When Ba₂SrCu₃In₉ in Fmm2, orthorhombic is calculated with r2SCAN+D3(BJ), the calculated band gap is 0.0 eV.

When Sc₃WN₄ in P2/c, monoclinic is calculated with DFT-PBEsol, the volume is 11 Å³/atom.

We ran GAM on In2Al2SbAs3 in P3m1 and found that its elastic constant C44 is 23.94 GPa, its Poisson's ratio (Hill average) is 0.238, its Vickers hardness (empirical estimate) is 4.300 GPa, its longitudinal speed of sound in a polycrystal is 4.295 km/s, its transverse speed of sound in a polycrystal is 2.519 km/s and its elastic Debye temperature is 270.2 K.

When Zr3NbAl2C2 in P3m1 (on the lattice of Zr3NbIn2C2) is calculated with LAK, the calculated band gap is 0.0 eV.

We ran DFT-HSE06 on AcFeO₆Br in P312, trigonal (lattice fixed to that of AcFeO₆I) (remark: doubtful) and found that its net moment is 0.2 μB/atom.

We ran DFT-HSE06 on LaScAl₂O₆ in P-3m1, trigonal (ε = +1.5% along [11-20], all other strain components zero) and found that its calculated smallest direct gap is 5.290 eV and its median energy of the optical transitions is 10.79 eV.

We ran SevenNet-l3i5 (machine-learned potential) on La₂InTe in R-3m, rhombohedral (remark: doubtful: it relaxed to a cell whose proportions differ from the given one's by over 8%) and found that its elastic constant C44 is 38.62 GPa, its Poisson's ratio (Hill average) is 0.288, its longitudinal speed of sound in a polycrystal is 3.174 km/s, its transverse speed of sound in a polycrystal is 1.731 km/s and its elastic Debye temperature is 174.1 K.

When Si₆CSn₄Ge in P1, triclinic is calculated with DFT-r2SCAN, the longest distance from Sn to its first shell of neighbours is 2.651 Å.

When boron phosphide (BP) in P6₃/mmc, hexagonal ((0001) in-plane biaxial strain of +0.75%) is calculated with B1WC, the calculated smallest direct gap is 1.490 eV. As measured, BP (F-43m) has a smallest direct gap of 4.25 eV (film, photo- and electroreflectance).

We ran SCAN on C₁₂H₁₄N₂O₂Te₄ in P2₁/c, monoclinic and found that its calculated smallest direct gap is 0.779 eV.

When C₈H₆N₂O₂Te₄ in P-1, triclinic ((010) in-plane biaxial strain of -2%) is calculated with r2SCAN+D3(BJ), the volume is 14 Å³/atom.

We ran DFT-HSE06 on Fe2WCSn in P4/mmm (+1% biaxial strain in the (001) plane) and found that its density of states within about 0.2 eV of the Fermi level is 0.304 states/eV per atom, its spin polarisation near the Fermi level is -78.95 % and its largest spin moment on one atom is 2.490 μB.

When Ta₂Te₃ in C2/m, monoclinic ((001) in-plane biaxial strain of -1%) is calculated with r2SCAN+D3(BJ), the longest distance from Te to its first shell of neighbours is 2.884 Å and the strain normal to the (001) plane is 0.235 %.

We ran r2SCAN+D3(BJ) on tellurium tetraiodide (TeI₄) in I4₁/amd, tetragonal ((001)-plane biaxial strain: +2.4%, cell clamped out of plane) and found that its hole mass (harmonic mean over directions) is 1.305 m_e, its energy relative to the unstrained cell is 2.968 meV/atom and its mean in-plane stress, positive in tension is 0.437 GPa.

When Co₂Pt₂Ni₃Al₇ in P4/mmm, tetragonal ((001) in-plane biaxial strain of +2%) is calculated with DFT-r2SCAN, the spin polarisation near the Fermi level is 4.61 % and the largest spin moment on one atom is 0.786 μB.

We ran LAK on scandium phosphate (ScPO₄) in P6₂22, hexagonal and found that its mean electron mass is 0.60 m_e.

We ran DFT-HSE06 on TaNbN₂ in P-3m1, trigonal ((11-20) in-plane biaxial strain of +1.5%) (remark: doubtful) and found that its mean Fermi velocity is 6.510 10⁵ m/s.

We ran DFT-PBEsol on Sc₄AsTeSeS in Imma, orthorhombic (Imma-type order, 100% pairs of dissimilar atoms) and found that its density of states within about 0.4 eV of the Fermi level is 0.446 states/eV per atom and its energy relative to the P2/m order is 3.223 meV/atom.

When TiVPtS₆ in Cm, monoclinic is calculated with rev-vdW-DF2, the largest spin moment on one atom is 0.912 μB.

We ran vdW-DF3-opt1 on Sr₆Pt₂Au in P-31m, trigonal and found that its density of states within about 0.2 eV of the Fermi level is 0.499 states/eV per atom.

When BaSrZr2O6 in R3m (at 15 GPa) is calculated with rigid-ion Morse (force field), the volume is 14 Å³/atom.

We ran SevenNet-l3i5 (machine-learned potential) on RuCu₅Al₄ in P3m1, trigonal and found that its lowest optical phonon at the zone centre (negative if imaginary) is 34.60 cm⁻¹.

We ran DFT (LDA) on LiNi₅ in R32, rhombohedral (remark: doubtful: it includes the strain energy of another functional's geometry) and found that its energy relative to the P-62m structure is -8.61 meV/atom.

We ran DFT-HSE06 on LiNbIrAl in P4/nmm, tetragonal and found that its density of states within about 0.4 eV of the Fermi level is 0.260 states/eV per atom.

We ran MACE-MPA-0 (machine-learned potential) on Ti2Si5C5Sn2 in R3m and found that its lowest optical phonon at the zone centre (negative if imaginary) is -39.89 cm⁻¹.

We ran DFT-r2SCAN on GaAl₃BAs₅ in R3m, rhombohedral (R3m-type order, 29% pairs of dissimilar atoms) and found that its volume is 21 Å³/atom.

When Sr₅Ge₃O₈ in I4mm, tetragonal is calculated with SevenNet-0 (machine-learned potential), the volume is 15 Å³/atom.

We ran PBEsol+SOC on TiMnCo₆ in P4/mmm, tetragonal ((001) in-plane biaxial strain of +1.5%) (remark: doubtful) and found that its density of states within about 0.2 eV of the Fermi level is 1.136 states/eV per atom, its largest spin moment on one atom is 2.121 μB and its largest orbital moment on one atom, in size is 0.042 μB.

When InB₃N₄ in Amm2, orthorhombic is calculated with MS1, the energy of formation is -0.3 eV/atom.

When AuCd₂InSe₄ in I-42m, tetragonal is calculated with DFT-PBEsol, the shear modulus (Hill average) is 12.95 GPa, the Young's modulus (Hill average) is 36.07 GPa, the elastic constant C11 is 67.31 GPa, the elastic constant C12 is 50.74 GPa, the elastic constant C13 is 49.94 GPa and the elastic constant C33 is 66.84 GPa.

We ran MACE-MPA-0 (machine-learned potential) on Pb₂HgS₃ in I4/mmm, tetragonal and found that its shear modulus (Hill average) is 15.47 GPa, its Young's modulus (Hill average) is 37.82 GPa, its elastic constant C11 is 48.22 GPa, its elastic constant C12 is 18.88 GPa, its elastic constant C13 is 3.99 GPa and its elastic constant C33 is 54.63 GPa.

We ran HSE06+D3(BJ) on MgMn2O8 in P-3m1 and found that its calculated smallest direct gap is 2.883 eV.